DFT results

## cubic V₃Si
r²SCAN+SOC results
formation energy: -0.5 eV/atom
experiment: formation enthalpy -150.62 kJ/mol (298 K)

## BaPt₂BiSb [P2₁/m]
DFT-PBEsol results
density of states within about 0.4 eV of the Fermi level: 0.523 states/eV per atom

## Ta4ReWMn2 [Pmm2]
PET-OMat-S (machine-learned potential) results
formation energy: -0.2 eV/atom

## hcp Au
DFT-r2SCAN results
computed band gap: 0.0 eV
experiment: Au (Fm-3m): band gap 0 eV (a metal, no gap)

## α2-Ti₃Al
SevenNet-0 (machine-learned potential) results
formation energy: -0.3 eV/atom
experiment: formation enthalpy -100.4 kJ/mol (300 K)

## LaNi₂Pb [Pmma]
DFT-PBEsol results
volume: 20 Å³/atom

## Ti₃NbCu₂ [P4/mmm]
DFT-HSE06 results
remark: doubtful: it includes the strain energy of another functional's geometry
formation energy: 0.1 eV/atom

## LaPrS₂Cl₂ [P4mm], 1 + 1 superlattice
DFT-r2SCAN results
remark: doubtful: the cell isn't fully relaxed
magnetic moment: 0.3 μB/atom

## BaCaZn2Bi2H2 [Pm], 2 + 2 superlattice
DFT-r2SCAN results
electron effective mass: 0.07 m_e

## Ba2Mg4CoPt [C2/m], 2 + 2 superlattice
DFT-HSE06 results
magnetic moment: 0.2 μB/atom

## LuOBr, sheet, two layers, turned 180°, Br over O
rVV10 results
binding energy of the two layers: 0.291 J/m²

## Rh₆CoNi [Pmma], 2 + 2 superlattice
DFT-PBEsol results
density: 11.84 g/cm³
mean distance to the nearest neighbour: 2.619 Å
lattice constant a: 5.266 Å
lattice constant b: 3.716 Å
lattice constant c: 10.53 Å
mean distance from Co to its 12 nearest neighbours: 2.628 Å

## ordered Zn₀.₅Cd₀.₅SbP [Pm], 2 + 2 superlattice
DFT-PBEsol results
mean distance from Zn to its 3 nearest neighbours: 2.551 Å
mean distance from Cd to its 3 nearest neighbours: 2.743 Å

## CaCu₂O₃ [Pmmn]
PBEsol+DMFT results
largest lasting moment of a d shell in the paramagnet: 0.819 μB
largest instantaneous moment of a d shell: 0.929 μB

## CaBi₂O₄ [C2/m]
DFT-PBEsol results
formation energy: -1.8 eV/atom

## PtGe₂ [Fm3̄m]
DFT (LDA) results
density of states within about 0.4 eV of the Fermi level: 0.447 states/eV per atom

## Mn₂Cu₅Ni₅ [Pmc2₁], 2 + 2 superlattice
DFT-r2SCAN results
volume: 11 Å³/atom

## TlAgS [P4/nmm]
HSE06+BSE results
median energy of the optical transitions: 3.484 eV

## HfRh₂AsP [P3m1], 1 + 1 superlattice
TPSS results
density of states within about 0.4 eV of the Fermi level: 0.526 states/eV per atom

## Zr₂NbVC₂N₂ [P2/m], 2 + 2 superlattice
DFT-HSE06 results
volume: 11 Å³/atom

## SnPbMg₂Se₂Te₂ [P3m1], 1 + 1 superlattice
DFT (LDA) results
remark: doubtful: it includes the strain energy of another functional's geometry
formation energy: -0.6 eV/atom

## Sc4CuAuZnAl [P3m1], 3 + 3 superlattice
DFT-r2SCAN results
formation energy: -0.5 eV/atom

## Mo2AlN [P-6m2]
DFT-PBEsol results
density of states within about 0.4 eV of the Fermi level: 0.671 states/eV per atom

## HfSc₂Au [P4/mmm]
PBEsol+SOC results
density of states within about 0.4 eV of the Fermi level: 1.091 states/eV per atom

## ordered Ba₀.₇₅Sr₀.₂₅CaSi [Pm]
DFT-r2SCAN results
volume: 32 Å³/atom

## ZrIr₂Cu [P4/mmm]
DFT-r2SCAN results
formation energy: -0.6 eV/atom

## Hg2Mg4S2Te3Se [Cm]
optB88-vdW results
remark: doubtful: it includes the strain energy of another functional's geometry
formation energy: -0.9 eV/atom

## MnFe3Co3Pt [Pmm2], 1 + 1 superlattice
MACE-MPA-0 (machine-learned potential) results
elastic Debye temperature: 344.7 K

## Ta4W2TiAl [P4/mmm], 2 + 2 superlattice
PET-OMat-S (machine-learned potential) results
formation energy: -0.1 eV/atom

## AlAg [P-3m1], 4 + 4 superlattice
DFT (LDA) results
volume: 16 Å³/atom
experiment: AlAg (R-3m): volume 17.18 Å³/atom (diffraction)

## NbVSe₄ [R3m], 1 + 1 superlattice
r²SCAN+D3(BJ) results
formation energy: -0.9 eV/atom

## SnGe₄C [Cm]
DFT (LDA) results
remark: doubtful: it includes the strain energy of another functional's geometry
formation energy: 0.4 eV/atom